DFT results

PBEsol predicts that rhombohedral potassium niobium oxide (+1% uniaxial strain along [0001]) has an energy relative to the unstrained cell of 0.711 meV/atom and a uniaxial stress, positive in tension of 2.027 GPa.
PBEsol predicts that K8S3Se in Pm-3m, no. 221 has a shear modulus (Hill average) of 9.73 GPa, a Young's modulus (Hill average) of 25.10 GPa, a highest zone-centre vibration of the computed cell of 178.8 cm⁻¹, an energy of mixing from K2S and K2Se in the Fm-3m structure of 2.371 meV/atom, a Poisson's ratio (Hill average) of 0.290 and a longitudinal speed of sound in a polycrystal of 4.040 km/s.
LDA (VWN) gives GaAl2N3 in P3m1 (remark: doubtful) a hole mass (harmonic mean over directions) of 0.577 m_e.
PBE+D3(BJ) predicts that rock salt strontium sulphide has a calculated band gap of 2.45 eV. When SrS (Fm-3m) is measured, the band gap is 4.1 eV (298 K).
PBEsol gives Al2AsSb in P-4m2, no. 115 (-2.4% uniaxial strain along [001]) a lowest optical phonon at the zone centre (negative if imaginary) of 71.58 cm⁻¹, a mean lattice thermal conductivity at 300 K of 34.86 W/(m K), a lattice thermal conductivity across the c axis at 300 K of 37.28 W/(m K), a lattice thermal conductivity along the c axis at 300 K of 30.02 W/(m K) and a mean lattice thermal conductivity at 300 K with a single isotope of each element of 35.41 W/(m K).
rigid-ion Morse (force field) gives cuprite copper(I) oxide (+0.5% uniaxial strain along [001]) a lowest optical phonon at the zone centre (negative if imaginary) of -33.50 cm⁻¹.
AM05 gives fcc elemental silver a volume of 16.8 Å³ per atom. In the lab, it shows a volume of 16.87 Å³/atom (diffraction).
r2SCAN predicts that zinc-blende CdTe in F-43m (+2.4% biaxial strain in the (001) plane) has a hole mass (harmonic mean over directions) of 0.197 m_e, an energy relative to the unstrained cell of 4.466 meV/atom and a mean in-plane stress, positive in tension of 0.886 GPa. In experiments on unstrained CdTe (F-43m), the hole mass is 0.63 m_e.
PBE gives HfS4Si in I41/amd, no. 141 an electron effective mass of 0.36 electron masses.
GW (G0W0@PBE) gives Al2BP3 in P3m1 (-2.4% biaxial strain in the (0001) plane) a calculated smallest direct gap of 2.302 eV.
PBEsol gives TiNbN2 in P-6m2 (remark: without LO-TO splitting) a highest zone-center phonon of 634 cm⁻¹.
LDA gives rutile-type osmium dioxide a volume of 10.3 Å³ per atom. Experiment gives it a volume of 10.75 Å³/atom (diffraction).